DFT results

Task: estimate the r²SCAN result for cubic Li1 Sb4 Sc3 (Pm-3m, #221).
Answer: volume 25.2 Å³ per atom

Task: estimate the r2SCAN+rVV10 result for tetragonal Cu5 Rb3 Se5 (P4/nmm, #129).
Answer: volume 22.5 Å³ per atom

Q: What does r2SCANh give for triclinic S24 Sb9 Sc7 (P1, #1)?
A: The volume is 23.1 Å³ per atom.

As measured, TiGe2 (Fddd) has a volume of 15.97 Å³/atom (diffraction).
Q: What does r²SCAN give for C54 titanium digermanide?
A: The volume is 15.9 Å³ per atom.

Task: estimate the optB86b-vdW result for orthorhombic Pd2 Pt1 (Immm, #71).
Answer: volume 15.0 Å³ per atom

Task: estimate the r2SCAN+rVV10 result for orthorhombic Cu5 K3 Se5 (C2221, #20).
Answer: volume 27.5 Å³ per atom

Measurements on Bi2 O6 Sr1 (P-31m) find a volume of 15.77 Å³/atom (diffraction).
Q: What does r2SCANh give for trigonal Bi2 O6 Sr1 (P-31m, #162)?
A: The volume is 15.8 Å³ per atom.

Q: What does r2SCAN+rVV10 give for rhombohedral Ca2 N2 Y1 (R-3m, #166)?
A: The volume is 19.8 Å³ per atom.

Task: estimate the r²SCAN result for hexagonal B2 C1 Hf2 (P63/mmc, #194).
Answer: volume 10.9 Å³ per atom

Task: estimate the r²SCAN result for rhombohedral Ca3 N4 O1 Zn4 (R-3m, #166).
Answer: volume 12.5 Å³ per atom

Q: What does r2SCAN+rVV10 give for tetragonal Al1 Ga1 Te5 (I-4, #82)?
A: The volume is 31.6 Å³ per atom.

Task: estimate the r²SCAN result for monoclinic Al1 Cs2 In1 Se4 (C2/c, #15).
Answer: volume 34.2 Å³ per atom

Q: What does r2SCAN+U give for MgMnAl2O6 (R3)?
A: The volume is 9.0 Å³ per atom.

Task: estimate the r²SCAN result for hexagonal Ag1 Li1 Te3 V2 (P63mc, #186).
Answer: volume 23.1 Å³ per atom

Q: What does PBEsol give for Ti3Cr4C7 (R-3m)?
A: The volume is 8.8 Å³ per atom.

Task: estimate the r2SCAN+rVV10 result for hexagonal Bi1 K1 Pt1 (P-6m2, #187).
Answer: volume 30.9 Å³ per atom